{"formula": "a-InGaZnO (In:Ga:Zn = 2:2:1)", "case": "O atom (bonded to 1 In, 1 Ga and 1 Zn; 1.79 Å from the defect) at interstitial H (charge -1; as a hydroxyl; nearest metals Zn at 2.4 Å, In at 2.7 Å, In at 2.8 Å, Ga at 2.9 Å and In at 3.1 Å)", "xc": "DFT (r2SCAN)", "remark": "such values missed their lab check; a learned potential made the glass; metals trap two of the electrons, and in HSE06 such forms are almost never as stable as charge +1", "quadrupole coupling C_Q of ¹⁷O [MHz]": 3.93, "field-gradient asymmetry η": 0.18}
{"formula": "a-InGaZnO (In:Ga:Zn = 5:1:3)", "case": "O atom (bonded to 3 In; to 3 In and 1 Zn without the defect; 3.02 Å from the defect) at interstitial H (charge -1; as a hydroxyl; nearest metals Zn at 2.4 Å, Zn at 2.5 Å, In at 2.5 Å, In at 2.9 Å and In at 3.3 Å)", "xc": "DFT (r2SCAN)", "remark": "such values missed their lab check; a learned potential made the glass; it may ionize in a larger cell; metals trap two of the electrons, and in HSE06 such forms are almost never as stable as charge +1; includes a lasting rearrangement of the glass", "quadrupole coupling C_Q of ¹⁷O [MHz]": 4.66, "field-gradient asymmetry η": 0.24}
{"formula": "(100) ScF3 at the fivefold site", "case": "reaction Sc* + PMe3(g) → Sc(PMe3)* at a top Sc atom (originally bonded to 5 F), in-plane supercell area: 1.62 nm2", "xc": "HSE06-D3(BJ)//r²SCAN+rVV10", "remark": "not checked against measurements", "reaction energy of the ligand's uptake [eV]": -1.78}
{"formula": "Pca2₁ HfO2", "case": "(111)-oriented film, ε = +3% (biaxial), monodomain, x1 along the long cell axis, x3 along P referenced to fluorite", "xc": "DFT-LDA", "remark": "not checked against measurements", "piezoelectric constant d33,f of a clamped film (along its normal) [pm/V]": 0.24}
{"formula": "reaction Ru(Me-amd)(CO)* → Ru(CO)* + Me-amd* on Ru(10-11)", "case": "Me-amd: N,N'-dimethylacetamidinate", "xc": "harmonic transition-state theory on RPBE//rev-vdW-DF2", "log10 of the backward rate constant in s⁻¹ (300 °C, per site at unit coverages)": 7.4}
{"formula": "non-crystalline InGaZnO4 formed by cooling at 270 kelvin per picosecond", "case": "Ga atom (bonded to 4 O; 3.09 Å from the defect) at interstitial H (charge -1; as H on metal; nearest metals Ga at 1.7 Å, In at 2.0 Å, In at 2.7 Å, Ga at 3.1 Å and Ga at 3.1 Å)", "xc": "DFT (r2SCAN)", "remark": "such values missed their lab check; a learned potential made the glass; usually not the lowest form at this charge", "quadrupole coupling C_Q of ⁷¹Ga [MHz]": 14.9, "field-gradient asymmetry η": 0.72}
{"formula": "Cl-terminated Si(100)-(2×1) (one Cl per dimer atom)", "case": "surface Si atom (bonded to Cl and 2 Si, and to O of the adsorbate; 1.9 Å below the adsorbate-free surface's top heavy atom) beside reacted EtCOOH (inserted into a surface Si-Si bond), coverage 0.85 × 10¹⁴ cm⁻²", "xc": "r²SCAN+rVV10", "remark": "other products may be lower", "bond length Si-Cl [Å]": 2.04, "shortest bond length Si-Si [Å]": 2.32, "longest bond length Si-Si [Å]": 2.36, "bond length Si-O (to the adsorbate) [Å]": 1.65}
{"formula": "the reaction SiH3CH3* → SiH2CH3* + H* on Si-terminated NiSi2(111)", "xc": "rev-vdW-DF2", "remark": "this method missed its lab check", "activation barrier from the adsorbed reactant [eV]": 0.73, "energy of the transition state relative to the gas-phase reactant [eV]": 0.46}
{"formula": "adsorbed SiF2 on W(110)", "xc": "detailed balance with unit sticking on rev-vdW-DF2", "remark": "this method missed its lab check on binding energies", "log10 of the desorption rate constant in s⁻¹ (200 °C)": -8.8, "log10 of the desorption rate constant in s⁻¹ (300 °C)": -4.4, "log10 of the desorption rate constant in s⁻¹ (400 °C)": -1.3}
{"formula": "bare Mo(110) surface", "case": "tricarbonyl(cycloheptatriene)molybdenum adsorbed on a full inhibitor layer of bis(dimethylamino)dimethylsilane (bound by SiMe2(NMe2)2 → SiC6H17N2* + ½ H2; 2.0 per nm²), 1.54 nm² periodic slab model", "xc": "transition-state theory on r²SCAN+rVV10", "remark": "not checked against measurements; it binds more strongly between the inhibitors; with estimated vibrations", "Arrhenius activation energy of molecular desorption (250 °C) [eV]": 0.61, "log10 of the prefactor of molecular desorption in s⁻¹ (250 °C)": 17.9, "log10 of the rate constant of molecular desorption in s⁻¹ (150 °C)": 10.7, "log10 of the rate constant of molecular desorption in s⁻¹ (250 °C)": 12.1, "log10 of the rate constant of molecular desorption in s⁻¹ (350 °C)": 13.0}
{"formula": "hexagonal La2O3", "sg": "P-3m1", "case": "Zr on La's site, net spin 0 μB at charge +1 and 1 μB at charge 0, in a metastable form at charge +1", "xc": "DD-r²SCAN", "remark": "such values missed their lab check", "vertical photoionization energy (electron release from charge 0) [eV]": 1.97}
{"formula": "hydroxylated monoclinic ZrO2 (-111) surface with a bridging OH density of 4.5 nm⁻²", "case": "inhibitor layer of acetic acid (bound by AcOH + OH* → C2H3O2* + H2O), 1.33 nm² periodic slab model", "xc": "optB88-vdW//r²SCAN+rVV10", "remark": "r2SCAN+rVV10 missed its lab check on layers' densities and losses", "reaction energy per added molecule (from 0 to 0.8 per nm²) [eV]": -1.07, "reaction energy per added molecule (from 0.8 to 1.5 per nm²) [eV]": -1.10, "reaction energy per added molecule (from 1.5 to 2.3 per nm²) [eV]": -1.11, "reaction energy per added molecule (from 2.3 to 3 per nm²) [eV]": -0.52, "reaction energy per added molecule (from 3 to 3.8 per nm²) [eV]": -0.81, "reaction energy per added molecule (from 3.8 to 4.5 per nm²) [eV]": -0.29}
{"formula": "the aqueous equilibrium [Co(H2O)6]²⁺ + C3H3N2⁻ ⇌ [Co(C3H4N2)(OH)(H2O)4]⁺ + H2O", "case": "ligand, in any protonation state: imidazole", "xc": "ωB97M-V/SMD//B3LYP-D4 with no outer waters", "remark": "this method missed its lab check; the method's mean absolute error on like measurements is 8.1 log units", "log10 of the binding constant at 25 °C": 11.0, "standard Gibbs energy of reaction at 25 °C [kJ/mol]": -62.7}
{"formula": "AlN, layered hexagonal, buckling suppressed by constraint, cation-site dopants Mg (8.33%) and Ti (8.33%)", "case": "pinned to the wurtzite polymorph's (0001) surface mesh, biaxial in-plane strain of -3%, cation disorder from a single Al40Mg4Ti4N48 SQS", "xc": "DFT (r2SCAN)", "remark": "the same calculation in HSE06 missed its lab check", "computed band gap (counting any defect levels) [eV]": 1.52}
{"formula": "Mg2Ga5", "sg": "#139", "case": "r2SCAN lattice parameters and atomic positions", "xc": "DFT (PBEsol)", "ballistic conductance per area (across the (001) plane) [×10¹⁵ S/m²]": 0.318, "ballistic conductance per area (across the (100) plane) [×10¹⁵ S/m²]": 0.466, "ballistic conductance per area (across the (110) plane) [×10¹⁵ S/m²]": 0.460, "ballistic conductance per area (across the (101) plane) [×10¹⁵ S/m²]": 0.390, "ballistic conductance per area (across the (111) plane) [×10¹⁵ S/m²]": 0.416}
{"formula": "MFM capacitor at V = 0 (film: Pca21 Hf0.5Zr0.5O2 (001), both electrodes: Mo (110))", "case": "10 cation planes thick, ordered alloy, bcc Mo strained to fit the film, abrupt single-domain model, polarization counted from cubic fluorite, at the interface that the polarization points toward", "xc": "r²SCAN+rVV10", "remark": "not checked against measurements; the film reconstructed here", "areal density of contacts from the film's Zr to the electrode's Mo [per nm²]": 13.9, "shortest length of contacts from the film's Zr to the electrode's Mo [Å]": 2.80, "mean length of contacts from the film's Zr to the electrode's Mo [Å]": 3.18}
{"formula": "tetragonal BaTiO3", "sg": "P4mm", "case": "Cr on Ti's site", "xc": "G0W0@r²SCAN + r²SCAN relaxation energies", "remark": "the perfect host is probably unstable at 0 K; less sure for a partly filled d or f shell; the host's gap is unsure; not converged with the cell's size; not checked against measurements", "transition level above valence band (+2/+1) [eV]": 0.98}
{"formula": "removal of CO from gaseous MnI(CO)2 to leave MnI(CO)", "xc": "PBE0-D3(BJ)//ωB97X-D3(BJ)", "remark": "not checked against measurements", "bond dissociation energy at 0 K [eV]": 0.77}
{"formula": "anatase TiO2 with 1 Sr for Ti and 2 Ta for Ti in 16 formula units", "case": "lowest arrangement found, stress-free, space group C2, the ideal anatase cell's axes a ≤ b", "xc": "r²SCAN+rVV10", "remark": "this method missed its lab check", "soft-mode frequency along a [cm-1]": 235, "soft-mode frequency along b [cm-1]": 235, "soft-mode frequency along c [cm-1]": 231, "soft-mode share of the ionic permittivity along a": 0.21, "soft-mode share of the ionic permittivity along b": 0.21, "soft-mode share of the ionic permittivity along c": 0.13}
{"formula": "dissociative electron attachment to gas-phase PdOF yielding O⁻ and PdF", "xc": "CCSD(T)//ωB97X-D3(BJ)", "remark": "not checked against measurements", "thermochemical threshold energy at 0 K [eV]": 1.50}
{"formula": "bulk ZnO", "sg": "P63mc", "case": "etch reaction ZnO(s) + 2 CH3SH(g) → Zn(SCH3)2(g) + H2O(g)", "xc": "rev-vdW-DF2//r²SCAN+rVV10", "remark": "only r2SCAN+rVV10 has a lab check's verdict", "overall reaction energy per atom removed [eV]": 0.69}
{"formula": "gas-phase reaction Mo((CH3)3CN)2Cl2 → Mo(CH3C(CH3)N)((CH3)3CN)Cl2 + CH3", "xc": "CCSD(T)//PBE0-D3(BJ)", "remark": "not checked against measurements", "reaction enthalpy at 298 K [kJ/mol]": 274.4}
{"formula": "CaAuBi", "sg": "#216", "xc": "DFT (r2SCAN)", "remark": "without dispersion, so weakly bound layers or chains may lie too far apart", "lattice constant a [Å]": 6.906, "measured": "a = 6.851 Å (diffraction)"}
{"formula": "solid Zn(tmeda)Cl2", "case": "molecular crystal, space group P21/c, 4 formula units per primitive cell", "xc": "r²SCAN-D4//rev-vdW-DF2", "remark": "the same calculation in rev-vdW-DF2 missed its lab check on differences between like compounds; melting and decomposition are ignored; this method overstates metal-organics' vapor pressures, on average over tenfold", "log10 of the vapor pressure in Pa (25 °C)": -4.5, "log10 of the vapor pressure in Pa (150 °C)": 1.4, "log10 of the vapor pressure in Pa (200 °C)": 2.9, "log10 of the vapor pressure in Pa (250 °C)": 4.0, "sublimation temperature at a vapor pressure of 1 Torr [K]": 447}